{"formula": "Fe3Pt2Ni5", "sg": "#12", "case": "biaxial ε∥ = +1.5%, (001) plane", "xc": "PET-OMat-S (machine-learned potential)", "V/N [Å³/atom]": 12}
{"formula": "In2GeSiO7", "sg": "#8", "case": "biaxial ε∥ = +1.2%, (001) plane", "xc": "SevenNet-l3i5 (machine-learned potential)", "V/N [Å³/atom]": 13}
{"formula": "Zn2SeTe", "sg": "#156", "case": "biaxial ε∥ = +0.75%, (11-20) plane", "xc": "DFT (LDA)", "V/N [Å³/atom]": 25}
{"formula": "SrTi2SnO6", "sg": "P4/mmm", "xc": "DFT (PBEsol)", "V/N [Å³/atom]": 12}
{"formula": "MgSiO3", "sg": "Cm", "case": "-1.5% biaxial strain in the (100) plane", "xc": "rigid-ion Morse (force field)", "V/N [Å³/atom]": 10, "measured": "unstrained MgSiO3 (Pbca): volume = 10.41 Å³/atom (diffraction)"}
{"formula": "VCr2Sn", "sg": "#225", "xc": "DFT (r2SCAN)", "remark": "doubtful", "V/N [Å³/atom]": 15}
{"formula": "GaAlNP", "sg": "#25", "xc": "PET-MAD-S 1.6 (machine-learned potential)", "V/N [Å³/atom]": 15}
{"formula": "TaNbP2", "sg": "#6", "xc": "DFT (r2SCAN)", "V/N [Å³/atom]": 18}
{"formula": "SnSiO4", "sg": "P21", "case": "+3.6% uniaxial strain along [100]", "xc": "MACE-MPA-0 (machine-learned potential)", "V/N [Å³/atom]": 16}
{"formula": "Sn3GeO8", "sg": "P2", "xc": "DFT (PBE)", "V/N [Å³/atom]": 12}
{"formula": "CuPt-ordered InAlP2", "case": "at p = 1 GPa", "xc": "MACE-MPA-0 (machine-learned potential)", "V/N [Å³/atom]": 23}
{"formula": "cubic BTO", "sg": "#221", "case": "P = 4 GPa, initial space group I4/mcm", "xc": "SevenNet-0 (machine-learned potential)", "V/N [Å³/atom]": 13, "measured": "BaTiO3 (Pm-3m) at ambient pressure: volume = 12.89 Å³/atom (diffraction)"}
{"formula": "ScInO3", "sg": "R3c", "xc": "DFT (PBEsol)", "V/N [Å³/atom]": 12}
{"formula": "AuCrTe2", "sg": "#164", "xc": "PET-OMat-S (machine-learned potential)", "V/N [Å³/atom]": 24}
{"formula": "Cu3SbP2Cl2", "sg": "#42", "xc": "PET-OMAD-S (machine-learned potential)", "V/N [Å³/atom]": 19}
{"formula": "FeCuMn4O8", "sg": "F-43m", "xc": "DFT (PBEsol)", "V/N [Å³/atom]": 10}
{"formula": "SnSiGeAs4", "sg": "#3", "xc": "DFT (PBE)", "V/N [Å³/atom]": 25}
{"formula": "MgZn3O4", "sg": "#156", "case": "biaxial ε∥ = +1%, (0001) plane", "xc": "rigid-ion Morse (force field)", "V/N [Å³/atom]": 12}
{"formula": "PdCoSi2", "sg": "#11", "case": "uniaxially strained by +2.25% along [100]", "xc": "PET-OMAD-S (machine-learned potential)", "V/N [Å³/atom]": 13}
{"formula": "Ir2Ni6GeSi7", "sg": "#6", "case": "biaxial ε∥ = +1%, (001) plane", "xc": "DFT (PBEsol)", "V/N [Å³/atom]": 13}
{"formula": "β-Ge3N4", "sg": "P63/m", "xc": "DFT (PBE)", "V/N [Å³/atom]": 13}
{"formula": "PdSe2", "sg": "Pa-3", "xc": "DFT (LDA)", "V/N [Å³/atom]": 19, "measured": "PdSe2 (Pbca): volume = 21.20 Å³/atom (diffraction)"}
{"formula": "Mg2LaTaO6", "sg": "#148", "case": "biaxial ε∥ = +1%, (0001) plane", "xc": "MACE-MPA-0 (machine-learned potential)", "V/N [Å³/atom]": 13}
{"formula": "WSnTe4", "sg": "#156", "xc": "rVV10", "V/N [Å³/atom]": 30}
{"formula": "LaSmCuO4", "sg": "I4mm", "xc": "MACE-MPA-0 (machine-learned potential)", "V/N [Å³/atom]": 14}
{"formula": "CuAu-ordered InGaSb2", "xc": "LAK", "V/N [Å³/atom]": 34}
{"formula": "Sb (antimony)", "sg": "#65", "xc": "DFT (PBEsol)", "V/N [Å³/atom]": 29, "measured": "Sb (R-3m): volume = 30.21 Å³/atom (299 K, diffraction)"}
{"formula": "LaOCl", "sg": "P4/nmm", "xc": "PET-MAD-S 1.6+D3(BJ) (machine-learned potential)", "V/N [Å³/atom]": 19, "measured": "volume = 19.46 Å³/atom (diffraction)"}
{"formula": "Al2ScN3", "sg": "P3m1", "case": "+3% uniaxial strain along [1-100]", "xc": "DFT (PBEsol)", "V/N [Å³/atom]": 12}
{"formula": "InPt", "sg": "Pm-3m", "xc": "DFT (PBE)", "V/N [Å³/atom]": 18}
{"formula": "Sn2GePb", "sg": "#25", "xc": "SCAN", "V/N [Å³/atom]": 33}
{"formula": "CaTiO3 (calcium titanium oxide)", "sg": "#148", "xc": "DFT (PBEsol)", "V/N [Å³/atom]": 12, "measured": "CaTiO3 (Pnma): volume = 11.18 Å³/atom (diffraction)"}